Calculated properties

When F substituting for O (site 1 of 2) in Nb4O5 (space group P42/nmc) (1 in 20) is calculated with DFT (PBEsol), the substitution energy is 0.1 eV.
When the (001) face of orthorhombic MgTi<sub>4</sub>N<sub>5</sub> (space group Immm) (22.4 Å film) is calculated with DFT (PBEsol), the electronic density of states near the Fermi level (within about 0.2 eV) is 0.375 states/eV per atom.
When tetragonal Ga<sub>2</sub>SiSe (space group I-42d) is calculated with optPBE-vdW, the m<sub>e</sub>* is 0.07 m_e.
When the (110) face of monoclinic SrTcO<sub>3</sub> (space group C2/m) (10.4 Å film) is calculated with DFT (PBEsol), the ionisation energy is 3.7 eV.
We ran LAK on arsenic on the tellurium site (next to 1 Bi and 5 Sb) in a sheet of BiSb<sub>3</sub>Se<sub>4</sub>Te<sub>2</sub> (1 in 4) (remark: doubtful: the moment doesn't fit the electron count, so bands are partly filled on this k-mesh) and found that its total magnetic moment per cell is 0.778 μ_B and its highest spin magnetic moment among all atomic sites is 0.132 μ_B.
When a neutral vacancy on the silicon sublattice (site 1 of 7) in monoclinic Sn<sub>2</sub>Ge<sub>3</sub>Si<sub>7</sub> (space group Pm) (24-atom cell) is calculated with r2SCAN meta-GGA, the average nearest-neighbor outward relaxation at the defect site is -0.361 Å and the maximum host-atom displacement Δr<sub>max</sub> is 0.949 Å.
When chlorine on the sulfur site in a sheet of Mg<sub>2</sub>Ga<sub>2</sub>S<sub>2</sub>Se<sub>3</sub> (25% Cl) is calculated with MVS (remark: doubtful: the k-mesh, or the interpolation on it, may be too coarse), the workfunction is 4.0 eV.
We ran r2SCAN meta-GGA on orthorhombic TaV<sub>2</sub>Ni<sub>6</sub>Zn<sub>3</sub> (space group Cmmm) and found that its isotropic aggregate V<sub>S</sub> is 3.009 km/s and its Debye temperature from elastic wave velocities is 437.4 K.
When tin on the aluminum site in cubic Cr<sub>3</sub>Al (space group Pm-3n) (1 in 8) is calculated with DFT-LDA (remark: doubtful: it includes the strain energy of another functional's geometry), the substitution energy is 1.6 eV.
We ran MACE-MPA-0 (machine-learned potential) on the (10-10) face of hexagonal Sc<sub>3</sub>CoAl<sub>3</sub>Sn<sub>2</sub> (space group P-62m) (6.0 Å film) and found that its γ<sub>surf</sub> is 1.0 J/m².
When monoclinic RaS<sub>2</sub> (space group C2/c) is calculated with mTASK (remark: doubtful), the harmonic average of the effective mass of holes over crystal directions is 1.820 m_e.
When orthorhombic ordered TlOCl<sub>0.5</sub>Br<sub>0.5</sub> (space group Pmm2) is calculated with rVV10, the lowest zone-center optical phonon frequency (negative if imaginary) is 35.04 cm-1.
We ran r2SCAN meta-GGA on Ta2WCN2 (space group No. 1) and found that its electronic density of states near the Fermi level (within about 0.4 eV) is 0.140 states/eV per atom.
When monoclinic Ca<sub>2</sub>PtRhSi<sub>2</sub> (space group P2<sub>1</sub>/m) is calculated with TPSS, the electronic density of states near the Fermi level (within about 0.4 eV) is 0.549 states/eV per atom.
When the (100) surface of RbMgAgTe2 (space group I-4m2) (6.7 Å film) is calculated with HSE06 hybrid DFT, the ⟨d<sub>NN</sub>⟩ is 2.908 Å, the film thickness (nucleus to nucleus) is 5.253 Å and the shortest interatomic distance d<sub>min</sub> is 2.682 Å.
We ran SG4 on a (11-20)-oriented film of CaNiSi<sub>2</sub> (about 8 Å thick (on the ordered crystal's own axes)) and found that its workfunction is 3.9 eV.
When orthorhombic Sc<sub>8</sub>Ag<sub>4</sub>LiMg<sub>2</sub>Cu (space group Imm2) is calculated with r2SCAN meta-GGA, the average distance from Li to its 6 nearest neighbors is 3.028 Å.
When a neutral C interstitial in MgNi2Al (space group Fm-3m) (32-atom cell) is calculated with r2SCAN meta-GGA, the electronic density of states near the Fermi level (within about 0.4 eV) is 0.465 states/eV per atom.
When the (0001) face of rhombohedral Pd (space group R-3m) (13.6 Å film) is calculated with HSEsol, the electronic density of states near the Fermi level (within about 0.2 eV) is 1.492 states/eV per atom.
When a neutral vacancy on the strontium sublattice (site 1 of 2) in hexagonal SrAs (space group P-6m2) (32-atom cell, As-rich) is calculated with r2SCAN+D3(BJ), the energy of formation is 2.0 eV.
We ran HSE06 hybrid DFT on the (110) face of tetragonal Ti<sub>2</sub>WNi (space group P4/mmm) (4.4 Å film) (remark: doubtful: it includes the strain energy of another functional's geometry) and found that its γ<sub>surf</sub> is 2.4 J/m².
We ran WC on a sheet of GeSe (space group R-3m) (1 layer) (remark: doubtful) and found that its electron affinity χ is 3.5 eV. When GeSe (Pnma) is measured, the electron affinity is 4.27 eV (ionisation energy less the band gap).
When the (110) face of tetragonal ordered Mg<sub>0.8</sub>Zn<sub>0.2</sub>Cu (space group P4/mmm) (8.7 Å film) is calculated with HSEsol, the electronic density of states near the Fermi level (within about 0.2 eV) is 0.315 states/eV per atom.
When the (11-20) face of rhombohedral Mg<sub>2</sub>Pb<sub>3</sub>S<sub>3</sub>Se<sub>2</sub> (space group R3m) (4.0 Å film) is calculated with HSE06 hybrid DFT, the γ<sub>surf</sub> is 0.2 J/m².